First-principles data

LaGe (space group Cmcm)
functional: r2SCAN
volume: 26.9 Å³/atom
expt.: volume 26.46 Å³/atom (diffraction)

NbMnCoIr (space group Pmmm)
functional: r2SCAN
volume: 14.5 Å³/atom